Q: What does mBJ give for rhombohedral MgNiTi₂O₆ (space group R3)?
A: The highest spin moment of any atom is 1.771 Bohr magnetons.

Task: estimate the DFT (LDA) result for monoclinic MnPS₃ (manganese thiophosphate) (space group C2/m) (remark: not the ground state).
Answer: highest spin moment of any atom 4.059 Bohr magnetons
In experiments on it, the ordered moment is 4.43 μB (for Mn, by neutron diffraction).

Task: estimate the r2SCAN0 result for perovskite potassium trifluoronickelate (space group Pm3̄m).
Answer: highest spin moment of any atom 1.848 Bohr magnetons
Experiment gives it an ordered moment of 2.2 μB (cubic, for Ni, 4.2 K).

Q: What does BLYP give for bixbyite manganic oxide (space group Ia3̄)?
A: The highest spin moment of any atom is 3.775 Bohr magnetons.
Experimentally, Mn2O3 (Pbca) has an ordered moment of 3.1 μB (for Mn, 2 K, neutron powder diffraction).

Task: estimate the DFT (r2SCAN) result for a P_{Se} center (2-fold site) in hexagonal Ba₃SrH₆N₂Se₁₂ (space group P6̄) (site fraction 1/12) (remark: doubtful).
Answer: highest spin moment of any atom 0.170 Bohr magnetons

Q: What does DFT (r2SCAN) give for a Bi_{S} center (site 1 of 4) in hexagonal W₃MoS₈ (space group P6̄m2) (site fraction 1/24)?
A: The highest spin moment of any atom is 0.172 Bohr magnetons.

Task: estimate the revPBE result for a Vac_{Hg}× center (next to 1 S and 3 Se) in monoclinic Hg₂Zn₃S₂Se₃ (space group Cm) (30-atom supercell).
Answer: highest spin moment of any atom 0.000 Bohr magnetons

Task: estimate the DFT (LDA) result for the (101̄0) surface plane of trigonal RbFeMo₂O₈ (rubidium iron molybdate) (space group P3̄m1) (4.9 Å thick film).
Answer: highest spin moment of any atom 0.570 Bohr magnetons

Q: What does RPBE give for rutile MnF2 (space group P42/mnm)?
A: The highest spin moment of any atom is 4.589 Bohr magnetons.
In the lab, it shows an ordered moment of 5.12 μB (for Mn, neutron powder diffraction).

Q: What does DFT-PBE give for tetragonal EuY₂Se₄ (space group I4̄2d)?
A: The highest spin moment of any atom is 6.750 Bohr magnetons.

Task: estimate the DFT (r2SCAN) result for the (110) surface plane of half-Heusler MnPtSb (6.6 Å thick film).
Answer: highest spin moment of any atom 4.202 Bohr magnetons

Q: What does DFT-PBE give for the (0001) surface plane of rhombohedral Fe₂O₃ (diiron trioxide) (space group R3̄c) (8.9 Å thick film)?
A: The highest spin moment of any atom is 3.261 Bohr magnetons.

Task: estimate the DFT-PBEsol result for LaCeO3 (space group P3m1).
Answer: highest spin moment of any atom 0.840 Bohr magnetons

Q: What does optB86b-vdW give for monoclinic Mn₂V₂O₇ (manganese(II) pyrovanadate) (space group C2/m)?
A: The highest spin moment of any atom is 4.010 Bohr magnetons.
In the lab, Mn2V2O7 (alpha, triclinic, P-1) shows an ordered moment of 5.19 μB (single crystal, for Mn, 4 K, single-crystal neutron diffraction refinement).

Task: estimate the mBJ result for a Bi_{Ge} center in phenacite-type trigermanium tetranitride (site fraction 1/12).
Answer: highest spin moment of any atom 0.223 Bohr magnetons

Task: estimate the optB86b-vdW result for cubic VNiSi (space group F4̄3m).
Answer: highest spin moment of any atom 0.779 Bohr magnetons

Q: What does DFT-PBEsol give for HfNbTi2O8 (space group Cmm2)?
A: The highest spin moment of any atom is 0.218 Bohr magnetons.

Task: estimate the DFT-PBEsol result for SrPbNiWO6 (space group F-43m).
Answer: highest spin moment of any atom 1.580 Bohr magnetons

Task: estimate the DFT (r2SCAN) result for a N_{O} center (site 2 of 2) in rhombohedral ScAl₃O₆ (space group R3) (doped with 16.7% nitrogen) (remark: doubtful).
Answer: highest spin moment of any atom 0.551 Bohr magnetons

Task: estimate the DFT (r2SCAN) result for the (100) surface plane of orthorhombic TiCrO₄ (space group Pmn2₁) (8.7 Å thick film).
Answer: highest spin moment of any atom 2.131 Bohr magnetons

Task: estimate the DFT (LDA) result for the (110) surface plane of cubic Cs₂MoTlF₆ (space group Fm3̄m) (10.1 Å thick film).
Answer: highest spin moment of any atom 2.487 Bohr magnetons

Task: estimate the DFT-PBEsol result for a Vac_{In}× center in trigonal InAlN₂ (space group P3m1) (36-atom supercell) (remark: doubtful).
Answer: highest spin moment of any atom 0.444 Bohr magnetons

Q: What does AM05 give for a Vac_{Si}× center in zinc-blende SiGe (54-atom supercell)?
A: The highest spin moment of any atom is 0.003 Bohr magnetons.

Q: What does DFT-PBE give for rhombohedral ScLaBiFeO₆ (space group R3) (remark: not the ground state)?
A: The highest spin moment of any atom is 3.943 Bohr magnetons.

Q: What does DFT-PBEsol give for a neutral Br vacancy in rock-salt RbBr (space group Fm-3m) (32-atom cell)?
A: The highest spin moment of any atom is 0.016 Bohr magnetons.

Task: estimate the DFT (r2SCAN) result for a Ga_{Be} center in hexagonal NaBeSb (space group P6₃/mmc) ((0001)-oriented, in-plane biaxial strain of -1.6%, 1 of 8 sites doped).
Answer: highest spin moment of any atom 0.142 Bohr magnetons

Q: What does DFT (LDA) give for an In_{Ba} center in cubic barium zirconium oxide (space group Pm3̄m) (site fraction 1/7) (remark: doubtful)?
A: The highest spin moment of any atom is 0.377 Bohr magnetons.

Task: estimate the WC result for a freestanding sheet of CrI₃ (chromic iodide).
Answer: highest spin moment of any atom 2.994 Bohr magnetons

Q: What does optB86b-vdW+U give for monoclinic CdMnTe₂ (space group Cm)?
A: The highest spin moment of any atom is 4.488 Bohr magnetons.

Q: What does DFT (LDA) give for a freestanding sheet of monoclinic VSn₂S₆ (space group C2/m) (2-layer)?
A: The highest spin moment of any atom is 0.824 Bohr magnetons.

Q: What does DFT (LDA) give for Ni4SiGeO8 (space group F-43m) (remark: doubtful)?
A: The highest spin moment of any atom is 1.522 Bohr magnetons and the E_mix (ref. Ni₂GeO₄ and Ni₂SiO₄, both Fd3̄m) is 0.901 meV atom⁻¹.

Task: estimate the DFT (LDA) result for a freestanding sheet of monoclinic TiRhCl₆ (space group C2) (1L) (remark: doubtful: the cell's symmetry or starting geometry may have kept it from a lower structure).
Answer: highest spin moment of any atom 0.556 Bohr magnetons